{"compound": "TiP-type zirconium monoarsenide", "system": "(20-21)-oriented surface", "method": "DFT (r2SCAN)", "surface formation energy [J/m^2]": 1.29}
{"compound": "Y₂CaO₄", "space_group": "#227", "method": "DFT (r2SCAN)", "lattice thermal conductivity along the a axis at 300 K from the Boltzmann transport equation with r2SCAN [W/mK]": 16.61, "lattice thermal conductivity along the b axis at 300 K (BTE, r2SCAN) [W/mK]": 16.61, "r2SCAN BTE lattice thermal conductivity along c at 300 K [W/mK]": 16.61, "phonon MFP at 50% of cumulative κ_L at 300 K from the Boltzmann transport equation with r2SCAN [nm]": 127.8, "directionally averaged lattice thermal conductivity κ_l at 300 K for a monoisotopic composition (Peierls–Boltzmann equation, r2SCAN) [W/mK]": 16.70, "r2SCAN four-phonon scattering fraction for heat-carrying modes at 300 K [%]": 3.78}
{"compound": "Os₃Mo", "space_group": "#194", "system": "(20-21)-oriented surface", "method": "DFT (r2SCAN)", "surface formation energy [J/m^2]": 3.44}
{"compound": "Ti₅Sc₃N₈", "space_group": "#166", "method": "Meep, on r2SCAN", "photomask dense-line image contrast [%]": 98.3, "two-pitch best-focus delta of the mask [nm]": 6.2}
{"compound": "CoMn₂", "space_group": "#139", "method": "DFT (r2SCAN)", "B_0 [GPa]": 123}
{"compound": "TbMn6Ge6", "space_group": "P6/mmm", "method": "DFT (r2SCAN)", "B_0 [GPa]": 133}
{"compound": "RbIn5S8", "space_group": "C2/m", "method": "strained cells' levels (r2SCAN, without spin-orbit coupling)", "electron deformation potential [eV]": 4.1}
{"compound": "tetragonal potassium tetrahydridoborate", "method": "DFT (r2SCAN)", "crystal density [g/cm³]": 1.25, "energy above the convex hull of competing phases [meV/atom]": -126, "cohesive energy [eV per atom]": 3.19, "observed": "KBH4 (Fm-3m): density 1.177 g/cm³"}
{"compound": "Ru₃Mo", "space_group": "#187", "method": "r2SCAN, quasi-harmonic to first order", "direction-averaged linear expansion coefficient α_L(300 K) computed with the r2SCAN functional [10⁻⁶/K]": 7.2, "mean α_L (r²SCAN, 300–1000 K) [10⁻⁶/K]": 7.6, "mode-averaged Grüneisen parameter at 300 K calculated with the r²SCAN functional": 2.33, "r2SCAN thermal pressure coefficient at 300 K [MPa/K]": 6.64}
{"compound": "ScSbTe₃", "space_group": "#62", "method": "Boltzmann equation in r2SCAN+rVV10", "ratio of coherence conductivity κ_c to total lattice thermal conductivity κ_L at 300 K (BTE with the r2SCAN functional) [%]": 6.32, "max-to-min anisotropy ratio of the phonon thermal conductivity at 300 K from r²SCAN BTE calculations": 4.92, "minimum over directions of the lattice thermal conductivity κ_l at 300 K from r2SCAN Boltzmann transport [W/mK]": 0.44, "average frequency-normalised phonon linewidth at 300 K (Boltzmann transport, r2SCAN) [%]": 2.09, "average κ_lat (r2SCAN+vdW, 300 K) [W/mK]": 1.13}
{"compound": "HfCa₂O₄", "space_group": "#61", "method": "r2SCAN, at 300 K with vibrations", "V(300 K) from r2SCAN with phonon contributions [Å³/atom]": 13.89}
{"compound": "Sn₅O₆", "space_group": "#14", "method": "Boltzmann equation in r2SCAN+rVV10", "ratio of coherence conductivity κ_c to total lattice thermal conductivity κ_L at 300 K (BTE with the r2SCAN functional) [%]": 4.51, "max-to-min anisotropy ratio of the phonon thermal conductivity at 300 K from r²SCAN BTE calculations": 4.27, "minimum over directions of the lattice thermal conductivity κ_l at 300 K from r2SCAN Boltzmann transport [W/mK]": 1.49, "average frequency-normalised phonon linewidth at 300 K (Boltzmann transport, r2SCAN) [%]": 1.53, "average κ_lat (r2SCAN+vdW, 300 K) [W/mK]": 4.24}
{"compound": "MgBeSn2P4", "space_group": "I-4", "method": "hybrid DFT (HSE06)", "formation energy [eV per atom]": -0.31}
{"compound": "chalcopyrite copper aluminum selenide", "system": "gap: HSE06, wavelength: 193, period: 100, width: 30, height: 200", "method": "r2SCAN with the gap of HSE06, with independent particles", "refractive index n of the film at 193 nm": 2.91, "extinction coefficient k of the film at 193 nm": 1.01}
{"compound": "PtTe₅", "space_group": "#10", "method": "r2SCAN+rVV10", "volume [Å³/atom]": 29.1}
{"compound": "Bi₃Sc₄Te", "space_group": "#65", "method": "DFT (r2SCAN)", "shear modulus μ [GPa]": 38, "elastic modulus (E) [GPa]": 96}
{"compound": "SnGa₃Ni₁₂", "space_group": "#123", "method": "DFT (r2SCAN)", "formation energy [eV per atom]": -0.23}
{"compound": "Ag3Zn2SbO6", "space_group": "R-3c", "method": "DFT (r2SCAN)", "volume [Å³/atom]": 13.1}
{"compound": "dipotassium trisulfide", "space_group": "#36", "method": "DFT (r2SCAN)", "volume [Å³/atom]": 27.3, "observed": "volume 27.08 Å³/atom (diffraction)"}
{"compound": "Al₃RuHf₂", "space_group": "#194", "method": "DFT-PBEsol", "shear modulus μ [GPa]": 93, "elastic modulus (E) [GPa]": 232}
{"compound": "Ti₄ScN₅", "space_group": "#87", "method": "DFT (r2SCAN)", "magnetic moment per atom [μ_B/atom]": 0.00}
{"compound": "HfLiS₂", "space_group": "#160", "method": "r2SCAN+rVV10, from the Fermi surface", "mean plasma energy ħω_p [eV]": 4.31}
{"compound": "MnRbO₂", "space_group": "#2", "method": "DFT (r2SCAN)", "site magnetic moment (max.) [Bohr magnetons]": 3.11, "volume magnetization μ_0M [T]": 0.00, "energy by which FM order is favored over the best competing order [meV per magnetic atom]": -83}
{"compound": "iridium(IV) oxide", "space_group": "#205", "method": "DFT (r2SCAN)", "formation energy [eV per atom]": -0.87, "observed": "IrO2 (P42/mnm): formation enthalpy -241.5 kJ/mol (298 K)"}
{"compound": "CoCe₂Si₂", "space_group": "#12", "method": "DFT (r2SCAN)", "shear modulus μ [GPa]": 43, "elastic modulus (E) [GPa]": 106}
{"compound": "rocksalt zirconium(III) nitride", "method": "vdW-DF-cx", "magnetic moment per atom [μ_B/atom]": 0.00}
{"compound": "Zn₂MgS₃", "space_group": "#36", "method": "hybrid DFT (HSE06)", "theoretical smallest valence-to-conduction band separation at the same k-point [eV]": 3.88}
{"compound": "SnHf₃N", "space_group": "#63", "method": "DFT (r2SCAN)", "smallest unscreened plasma frequency for any polarisation direction [eV]": 2.20, "maximum plasma frequency over all directions [eV]": 4.85, "intraband plasma frequency for a-axis polarisation [eV]": 4.85, "ω_p,b [eV]": 2.20, "plasma frequency ω_p along c [eV]": 2.81, "square root of the Fermi-surface average of v_F² [10⁵ m/s]": 4.21}
{"compound": "VCo2Ni", "space_group": "R-3m", "method": "DFT-PBEsol", "B_0 [GPa]": 248}
{"compound": "NbTiB₂", "space_group": "#38", "method": "DFT (r2SCAN)", "ω_log (r2SCAN) [meV]": 39.6, "λ_ep⟨(ħω)²⟩ with the r²SCAN functional [meV²]": 773}
{"compound": "wolframite-type scandium orthoniobate", "method": "DFT (r2SCAN)", "theoretical Kane energy at the minimum direct band gap [eV]": 0.00}
{"compound": "TcTa", "space_group": "#221", "method": "DFT (r2SCAN)", "volume [Å³/atom]": 15.9, "observed": "volume 15.96 Å³/atom (diffraction)"}